Simulation summary

formula, symmetry, case, experiment, functional, remark, result
GeC, P3m1, -, -, DFT (PBEsol), -, ΔEf 0.36 eV per atom
Hf4NbFe5, P4/mmm, NM calculation, -, DFT (PBEsol), -, density of states N(E) averaged over approximately EF ± 0.4 eV 0.818 states/eV per atom; ΔE relative to the FM-initialized calculation 8.76 meV per Fe atom
Ge2Sn3C3, Pm, "+1.5% [100] uniaxial strain, lateral dimensions fixed", -, hybrid DFT (HSE06), -, computed band-gap energy 0.00 eV
MoIrSi, Pnma, -, -, mBEEF, doubtful: it includes the strain energy of another functional's geometry, ΔEf -0.50 eV per atom
InSn3, I-42d, -, -, rVV10, -, volume per atom 29.4 A^3/atom
Cs3SO4H, P-43m, at the lattice parameters of Cs3SO4F, -, r²SCAN+rVV10, -, mh* (harmonic average over directions) 0.528 mₑ
VNi7, Fm-3m, (001) in-plane biaxial strain of +2%, -, SCAN+rVV10, -, magnetization M 0.30 μB per atom
TiNb6Al, Amm2, -, -, MACE-MPA-0 (machine-learned potential), without LO-TO splitting, highest Γ-point phonon frequency 257 cm⁻¹
Hf2ZrCrN4, Pmmm, -, -, HSE12s, -, magnetization M 0.38 μB per atom
Y6In2O, Fm-3m, -, -, DFT (PBEsol), -, density of states N(E) averaged over approximately EF ± 0.2 eV 0.833 states/eV per atom; Hill shear modulus 38.05 GPa; Young's modulus (Voigt–Reuss–Hill average) 95.94 GPa; elastic stiffness constant C11 109.6 GPa; elastic stiffness constant C12 45.41 GPa; elastic stiffness constant C44 42.65 GPa
Zr5MnRh4, P4/mmm, -, -, PET-OMat-S (machine-learned potential), -, Hill shear modulus 35.15 GPa; Young's modulus (Voigt–Reuss–Hill average) 98.26 GPa; elastic stiffness constant C11 191.1 GPa; elastic stiffness constant C12 138.6 GPa; elastic stiffness constant C13 143.2 GPa; elastic stiffness constant C33 212.8 GPa
Pb3Te2Br2, C2/m, (001) in-plane biaxial strain of +1.5%, -, PET-MAD-S 1.6 (machine-learned potential), -, volume per atom 39.7 A^3/atom
Nb7Ge, I4/mmm, +1.5% uniaxial strain parallel to [110], -, DFT (PBEsol), -, computed band-gap energy 0.00 eV
PtCoO2, R-3m, -, -, SOGGA11, -, density of states N(E) averaged over approximately EF ± 0.2 eV 0.175 states/eV per atom; average vF 6.310 10⁵ m/s
TaCoTe2, P21/c, at 6 GPa, "TaCoTe2 (P21/c) at ambient pressure: volume = 22.21 Å³/atom (298 K, diffraction)", r²SCAN+D3(BJ), -, volume per atom 20.1 A^3/atom
LaPd, Pnma, -, -, DFT (PBEsol), -, mass per unit volume 8.327 g/cm^3; nearest-neighbor distance averaged over all atoms 2.981 Å; unit-cell parameter b 4.648 Å; cell length c 5.724 Å; average distance from the La site to its 7 nearest neighbors 3.079 Å
Zr2Nb2C3, C2/m, -, -, PET-OMat-S (machine-learned potential), -, ΔEf -0.76 eV per atom
Fe6IrSi, R-3m, on the lattice of Fe6IrGa, -, HSE12, -, computed band-gap energy 0.00 eV
BaCo3O4, Cmmm, -, -, PET-OMat-S (machine-learned potential), -, volume per atom 15.7 A^3/atom
Hg2Pb2SSe3, P3m1, -, -, hybrid DFT (HSE06), -, ΔEf -0.34 eV per atom
UAuC2, P4/nmm, -, -, MACE-MPA-0 (machine-learned potential), without LO-TO splitting, highest Γ-point phonon frequency 1257 cm⁻¹
CdZn3Te4, I-42m, -, -, DFT (PBEsol), -, bulk elastic modulus 48 GPa
La3V2O7, I4/mmm, -, -, DFT (PBEsol), not the ground state; doubtful, ΔEf -2.99 eV per atom
Pb2HfTiO6, P4/mmm, P4/mmm order with 33% unlike pairs, -, DFT (PBEsol), -, volume per atom 13.1 A^3/atom